Calculated properties

In the lab, bulk InS (orthorhombic, Pnnm) shows a smallest direct gap of 2.58 eV (single crystal, 10 K, optical absorption). With PBE0@PBE, we obtain for a two-dimensional crystal of indium monosulfide (P63/mmc) (3-layer stack) a theoretical E_g^dir of 2.523 eV.

Calculations on a (100)-oriented In3Cu5O4 surface (P2) (4.5 Å thick film) with PW91 yield a theoretical E_g^dir of 0.455 eV.

With HSEsol, we obtain for a (100)-oriented ordered Sn0.5Si0.5O2 surface (C2) (5.0 Å thick film) (remark: doubtful: the k-points may have missed a band edge, or a crossing of bands) a theoretical E_g^dir of 0.294 eV.

With DFT-LDA, we obtain for a two-dimensional crystal of CNH6F (R3m) (1-layer) a theoretical E_g^dir of 5.335 eV.

Calculations on a two-dimensional crystal of SbAsP2 (P1) (2-layer stack) with PBE+D3 (remark: doubtful: the gap is so narrow that the bands may be crossed or inverted) yield a theoretical E_g^dir of 0.250 eV.

Calculations on a (11-20)-oriented ordered InP0.5As0.5 surface (R3m) (4.2 Å thick film) with r2SCAN+D4 yield a theoretical E_g^dir of 2.044 eV.

Calculations on a (010)-oriented PbCd4S5 surface (C2/m) (5.8 Å thick film) with r²SCAN yield a theoretical E_g^dir of 0.221 eV.

With GGA-PBE, we obtain for a (11-20)-oriented In2CO surface (P3m1) (3.7 Å thick film) a theoretical E_g^dir of 0.844 eV.